DFT results

At the r2SCAN meta-GGA level, Cu<sub>2</sub>SnTe<sub>3</sub> (Imm2) shows a density of 6.061 g/cm³, a mean distance to the nearest neighbour of 2.610 Å, a lattice constant a of 4.362 Å, a lattice constant b of 12.98 Å, a lattice constant c of 6.082 Å and a mean distance from the Te site to its 4 nearest neighbours of 2.659 Å. In experiments on it, a = 4.274, b = 12.833 Å (powder XRD, on the paper's own axes). In experiments on Cu2SnTe3 (phase not stated), the density is 6.23 g/cm³ (directly measured, not X-ray).

At the PET-OMAD-S (machine-learned potential) level, Ge<sub>2</sub>Si<sub>3</sub> (Imm2) shows a volume of 21 Å³/atom.

According to OFR2, AlMoRh<sub>2</sub> (P4/mmm) has a formation energy of -0.6 eV/atom.

At the EAM (force field) level, Pt2AgAu5 (I4/mmm) (-2% uniaxial strain along [110]) shows a lowest optical phonon at the zone centre (negative if imaginary) of 45.97 cm⁻¹.

At the r2SCAN meta-GGA level, SiSe<sub>2</sub> (silicon(IV) selenide) (Pa-3) shows a volume of 19 Å³/atom. As measured, SiSe2 (Ibam) has a volume of 28.28 Å³/atom (diffraction).

According to r2SCAN meta-GGA, CrCu5 (Cmmm) (remark: not the ground state) has a formation energy of 0.1 eV/atom.

At the r²SCAN+D4 level, CsGaHSb (P3m1) shows a volume of 28 Å³/atom.

According to N12, KInO2 (P63/mmc) (-1% biaxial strain in the (11-20) plane) has a lowest optical phonon at the zone centre (negative if imaginary) of 57.23 cm⁻¹, a mean electronic relative permittivity of 3.702 and a long-wavelength refractive index (mean over directions) of 1.924.

According to HSE06 hybrid DFT, CaLaPrZn (I4/mmm) has a magnetic moment of 0.6 μB/atom.

At the LDA (VWN) level, Ge<sub>2</sub>Ni<sub>2</sub>Sc (I4/mmm) shows a density of states within about 0.2 eV of the Fermi level of 0.770 states/eV per atom.

According to HSE06 hybrid DFT, Cr<sub>3</sub>MoNb<sub>2</sub> (R-3m) ((0001)-plane biaxial strain: +1%) has a volume of 15 Å³/atom.

At the r2SCAN meta-GGA level, La3Ga2 (I4/mmm) (+3% biaxial strain in the (001) plane) (remark: doubtful) shows a longest distance from La to its first shell of neighbours of 3.974 Å.

At the DFT (PBEsol) level, MgGeN2 (R3m) shows a bulk modulus of 138 GPa.

According to r2SCAN meta-GGA, ZrAgZn (P-6m2) (remark: doubtful) has a density of states within about 0.2 eV of the Fermi level of 0.605 states/eV per atom.

At the DFT (PBEsol) level, Ni<sub>2</sub>P<sub>2</sub>Zr (P-3m1) (remark: without LO-TO splitting) shows a highest zone-center phonon of 384 cm-1.

At the HSE06 hybrid DFT level, Br<sub>2</sub>CdClRb (P2<sub>1</sub>/m) ((001)-plane biaxial strain: +0.75%) shows a theoretical band gap of 4.3 eV.